crystal, symmetry, system, lab value, functional, remark, energy of formation [eV/atom]
IrPd2NiGe2, "P-4m2, tetragonal", -, -, WC, doubtful: it includes the strain energy of another functional's geometry, -0.40
PbGe3Se4, "Pm, monoclinic", -, -, r²SCAN+rVV10, -, -0.30
A15 Cr3Pt, Pm-3n, started as Pm-3n, -, rVV10, -, 0.03
TiNbO4, "P-421m, tetragonal", -, -, PW91, doubtful: it includes the strain energy of another functional's geometry, -2.87
Y2CuS4, I4/mmm, -, -, SevenNet-0 (machine-learned potential), -, -1.32
In2GaAs3, "I-4m2, tetragonal", -, -, PET-OMat-S (machine-learned potential), -, -0.25
CdSc2S4, I-4, -, -, SevenNet-l3i5 (machine-learned potential), -, -1.34
InGaP2, "Aem2, orthorhombic", -, -, MS2, doubtful: it includes the strain energy of another functional's geometry, -0.31
BaS, "P63/mmc, hexagonal", starting prototype: wurtzite, "BaS (Fm-3m): formation enthalpy -460 kJ/mol (298 K, tabulated standard enthalpy)", GGA-PBE, -, -2.01
Rb3Ca2Cl7, "I4/mmm, tetragonal", -, -, MACE-MPA-0 (machine-learned potential), -, -2.31
BaPS3, "P21/c, monoclinic", -, -, MACE-MPA-0 (machine-learned potential), -, -1.19
La8Fe4O17, "C2, monoclinic", -, -, PBE+U, -, -3.13
HfTi3Si3Ge, Pm, -, -, PET-OMat-S (machine-learned potential), -, -0.72
Ba2LaRuO6, "R-3, rhombohedral", -, -, GGA-PBE, -, -2.38
KLaTiNbO6, "F-43m, cubic", -, -, GGA-PBEsol, -, -2.98
ScGaAlN3, "P3m1, trigonal", -, -, MS2, doubtful: it includes the strain energy of another functional's geometry, -1.10
AlBNAs, "P3m1, trigonal", -, -, r²SCAN, doubtful: it includes the strain energy of another functional's geometry, -0.01
FePtGe2, "P21, monoclinic", -, -, WC, doubtful: it includes the strain energy of another functional's geometry, -0.19
WMoN2, "P-3m1, trigonal", -, -, GGA-PBE, -, -0.31
Sc6InN7, "R-3m, rhombohedral", -, -, optB86b-vdW, doubtful: it includes the strain energy of another functional's geometry, -1.82
In2NP, R3m, -, -, MACE-MPA-0+D3(BJ) (machine-learned potential), -, 0.03
WTiS3Te, P3m1, -, -, GGA-PBEsol, doubtful: it includes the strain energy of another functional's geometry, -0.83
K3ClI2, P-3m1, -, -, GGA-PBEsol, -, -1.74
Tl3Ge, "P63/mmc, hexagonal", -, -, GGA-PBE, doubtful: it relaxed to a cell whose proportions differ from the given one's by over 8%, 0.16